Calculated properties

Calculations on Ca2 O6 Sn1 Ti1 (P4/mmm, no. 123) (lattice fixed to that of Pb2TiSnO6) with MACE-MPA-0 (machine-learned potential) yield a lowest optical phonon at the zone centre (negative if imaginary) of -195.7 cm⁻¹.
Calculations on GeSiN2O (P21) (+1.2% biaxial strain in the (001) plane) with PBEsol yield a longest distance from Ge to its first shell of neighbours of 1.845 Å and a strain normal to the (001) plane of -0.723 %.
Calculations on CsCl-type PtAl (ε_biax = -0.75% in the (001) plane) with PBE (remark: without LO-TO splitting) yield a top optical phonon of 214 cm⁻¹.
Calculations on Al5 Ga1 P3 Sb3 (Cm, no. 8) (+2% strain along [010], no Poisson relaxation) with LDA yield a mean distance to the nearest neighbour of 2.442 Å, a shortest distance from P to its first shell of neighbours of 2.362 Å and a longest distance from P to its first shell of neighbours of 2.484 Å.
Calculations on Ge1 O4 Si1 (P21, no. 4) (sheared by +1.5% between the [001] and [010] axes) with HSE06@PBE yield a calculated band gap of 5.91 eV.
Calculations on Na1 O6 Sc1 Sn2 (I-42m, no. 121) with BLYP (remark: doubtful: it includes the strain energy of another functional's geometry) yield an energy of formation of -1.89 eV per atom.
With PBEsol, we obtain for Dy1 Hf2 Zr1 (Pmm2, no. 25) a density of states within about 0.2 eV of the Fermi level of 2.390 states/eV per atom, a mean Fermi velocity of 1.036 10⁵ m/s, a spin polarisation near the Fermi level of -63.18 % and a largest spin moment on one atom of 4.719 μB.
Calculations on V2O5 (vanadium(V) oxide) (I4/mmm, no. 139) (1.5 GPa) with LDA yield a density of states within about 0.2 eV of the Fermi level of 0.327 states/eV per atom.
With RPBE, we obtain for beta-Sn (I41/amd) a density of states within about 0.2 eV of the Fermi level of 0.490 states/eV per atom and a mean Fermi velocity of 12.60 10⁵ m/s.
With RPBE, we obtain for β-cuprous chloride a volume of 21.5 Å³ per atom. Experiment gives CuCl (P63mc) a volume of 21.25 Å³/atom (diffraction).
Calculations on Ag3 Cu2 In1 (P-6m2, no. 187) (+3% biaxial strain parallel to (0001), zero out-of-plane strain) with PBE yield a mean in-plane stress, positive in tension of 4.654 GPa.
Calculations on In1 N3 Sc2 (Cmcm, no. 63) with PBEsol yield a volume of 13.7 Å³ per atom.
With MS2, we obtain for SnGe2SiO8 (C2/m) (+0.5% biaxial strain in the (001) plane) a hole mass (harmonic mean over directions) of 1.410 m_e.
With MS2, we obtain for Mn3 Sn1 (I4/mmm, no. 139) a density of states within about 0.2 eV of the Fermi level of 0.492 states/eV per atom, a mean Fermi velocity of 3.357 10⁵ m/s, a spin polarisation near the Fermi level of -69.69 % and a largest spin moment on one atom of 3.406 μB. As measured, Mn3 Sn1 (P63/mmc) has an ordered moment of 3 μB (for Mn, by neutron diffraction).
With LDA (VWN), we obtain for C2 Nb1 Si1 (P3m1, no. 156) a density of states within about 0.2 eV of the Fermi level of 0.393 states/eV per atom.
With PBE, we obtain for F3 Li1 Na2 (P-3m1, no. 164) (ε_biax = -2% in the (0001) plane) a volume of 11.1 Å³ per atom.
Calculations on Y4Fe3Rh6Si5 (R-3m) with PBE yield a volume of 15.8 Å³ per atom.
Calculations on In1 Sr3 (Fm-3m, no. 225) with PET-OMAD-S (machine-learned potential) yield a lowest optical phonon at the zone centre (negative if imaginary) of 53.73 cm⁻¹.
Calculations on Mg1 O4 Sn3 (P4mm, no. 99) (2 GPa) with PBE+D3(BJ) yield a lattice constant a of 3.853 Å, a lattice constant c of 8.730 Å, a density of 5.694 g/cm³, a mean distance to the nearest neighbour of 2.137 Å, a shortest distance from Mg to its first shell of neighbours of 1.975 Å and a longest distance from Mg to its first shell of neighbours of 1.975 Å.
Calculations on wurtzite CdSe (P63mc) (+1% uniaxial strain along [0001]) with rev-vdW-DF2 yield an energy relative to the unstrained cell of 0.502 meV/atom and a uniaxial stress, positive in tension of 0.545 GPa.
With LDA, we obtain for Ag3 Au3 Sn2 (Pmm2, no. 25) (+0.8% [010] uniaxial strain) (remark: doubtful) a density of states within about 0.2 eV of the Fermi level of 0.297 states/eV per atom.
Calculations on Ba1 I4 Li2 (P-42m, no. 111) with PBE yield a mean electron mass of 0.44 electron masses.
Calculations on Ta3NbC4 (C2/m) (+3% biaxial strain in the (001) plane) with revTPSS yield a density of states within about 0.2 eV of the Fermi level of 0.351 states/eV per atom.
Calculations on C1 Pb1 Si1 Sn1 (P3m1, no. 156) with optB86b-vdW yield a density of states within about 0.4 eV of the Fermi level of 0.353 states/eV per atom.